Computed values

FeIr<sub>3</sub>Ga<sub>2</sub> in P4/mmm, #123 by DFT-PBEsol → formation energy -0.26 eV per atom
NaSO4 in P-1 by DFT-HSE06 → formation energy -1.53 eV per atom
cadmium chloride (CdCl<sub>2</sub>), 2D sheet by DFT (LDA) → electron effective mass 1.35 electron masses
TaSn<sub>2</sub>PtS<sub>8</sub> in P2/m, #10 by vdW-DF2 → theoretical band gap 0.00 eV
Rb<sub>3</sub>NiO<sub>2</sub> in P4<sub>2</sub>/mnm, #136, (001)-layered antiferromagnetic order by DFT-PBEsol → density of states within about 0.4 eV of the Fermi level 0.471 states/eV per atom, largest spin moment on one atom 0.777 μB, energy relative to the ferromagnetic start 5.17 meV per Ni atom
USn in R-3m by OFR2 → formation energy 0.08 eV per atom
AuBGeS<sub>4</sub> in I-4, #82 by PET-MAD-S 1.6 (machine-learned potential) → bulk modulus 66 GPa
CoNi<sub>2</sub>Se<sub>4</sub> in C2/m, #12 by DFT-PBEsol → density of states within about 0.2 eV of the Fermi level 0.635 states/eV per atom
RhPt5Al4 in P4/mmm by DFT-HSE06 → theoretical band gap 0.00 eV
Sr2TiO3F2 in P4/nmm by DFT-HSE06 → lattice constant a 3.776 Å, lattice constant c 15.81 Å, density 4.552 g/cm³, mean distance to the nearest neighbour 2.155 Å; vs experimental value: a = 3.805, c = 15.566 Å (295 K, powder XRD)
In6N4PAs in P3m1 by PET-OMAD-S (machine-learned potential) → volume 18.8 Å³ per atom
PbBi2O6 in P-31m by HSE12 → theoretical smallest direct gap 2.050 eV
CoNiCu4Al4 in Cm by PET-OMat-S (machine-learned potential) → lowest optical phonon at the zone centre (negative if imaginary) 91.87 cm⁻¹
In7GaP2As6 in Pmm2 by DFT-r2SCAN → formation energy -0.38 eV per atom
Ruddlesden-Popper Ba<sub>2</sub>ZrO<sub>4</sub> in I4/mmm, #139 by DFT (LDA) (remark: doubtful) → electron effective mass 0.49 electron masses
Cu4Ge2Se3S3 in Pm by SCAN → density of states within about 0.4 eV of the Fermi level 0.597 states/eV per atom
Mo4AlGeC2 in P-6m2, +2.4% biaxial strain in the (10-10) plane by vdW-DF3-opt2 → density of states within about 0.2 eV of the Fermi level 0.608 states/eV per atom, energy relative to the unstrained cell 16.66 meV/atom, mean in-plane stress, positive in tension 8.130 GPa
SnGe<sub>11</sub>Si<sub>2</sub> in R3m, #160, at a pressure of 4 GPa by evGW0@r²SCAN (remark: doubtful) → theoretical band gap 0.49 eV
GaAl<sub>4</sub>Sb<sub>2</sub>As<sub>3</sub> in I-4m2, #119 by DFT-HSE06 → bulk modulus 66 GPa
InGaAlN3 in Pmm2, Pmm2 order with 20% unlike pairs by evGW@r²SCAN → theoretical band gap 2.00 eV
Hf<sub>4</sub>ZnGaN<sub>2</sub> in P-6m2, #187, +3% [11-20] uniaxial strain, lateral dimensions fixed by DFT-r2SCAN → density of states within about 0.2 eV of the Fermi level 0.299 states/eV per atom, energy relative to the unstrained cell 12.29 meV/atom, uniaxial stress, positive in tension 8.336 GPa
Hf<sub>4</sub>ZrN<sub>4</sub> in I4/m, #87, (001)-plane biaxial strain: -1.5%, cell clamped out of plane by DFT-r2SCAN → mean distance to the nearest neighbour 2.193 Å, shortest distance from Hf to its first shell of neighbours 2.182 Å, longest distance from Hf to its first shell of neighbours 2.253 Å
N-niobium pentoxide, under biaxial strain of -1.2% in the (001) plane by DFT-PBEsol → theoretical smallest direct gap 2.123 eV; vs experimental value: unstrained Nb2O5 (orthorhombic, Pbam): band gap 3.5 eV
TaNbNiAl<sub>5</sub> in Pmm2, #25 by DFT-HSE06 → theoretical band gap 0.00 eV
C2H6Mg in P21/c, on the lattice of C2H6Zn by evGW0@r²SCAN → theoretical smallest direct gap 5.182 eV
Mg<sub>2</sub>Cd<sub>2</sub>ZnSe<sub>5</sub> in Imm2, #44 by B3LYP → theoretical band gap 2.74 eV
TiVO<sub>4</sub> in Pmc2<sub>1</sub>, #26, under biaxial strain of +0.75% in the (001) plane by MS2 → largest spin moment on one atom 1.036 μB
CdHg3S4 in P-43m, on the lattice of MgHg3S4 by DFT-r2SCAN → theoretical band gap 0.26 eV
InSbS3 in P3m1 by HSE06+D3(BJ) → theoretical smallest direct gap 1.353 eV, hole mass (harmonic mean over directions) 0.750 m_e
W2Mo2NbCrC6 in Cm, -3.6% biaxial strain in the (001) plane, other dimensions held by PET-OMAD-S (machine-learned potential) → energy relative to the unstrained cell 75.70 meV/atom, mean in-plane stress, positive in tension -36.15 GPa
C<sub>8</sub>H<sub>7</sub>BrO<sub>2</sub> in P-1, #2, under biaxial strain of +1% in the (001) plane by r²SCAN+D3(BJ) → lattice constant a 7.147 Å, lattice constant b 7.729 Å, lattice constant c 7.705 Å, density 1.886 g/cm³, mean distance to the nearest neighbour 1.186 Å, shortest distance from C to its first shell of neighbours 1.081 Å; vs experimental value: C8H7BrO2 (P-1): a = 7.11, b = 7.747, c = 7.835 Å (single crystal, 173 K, single-crystal X-ray diffraction, on the paper's own axes)
SrHfSe3 in Cmcm by rSCAN (remark: doubtful: it includes the strain energy of another functional's geometry) → formation energy -1.80 eV per atom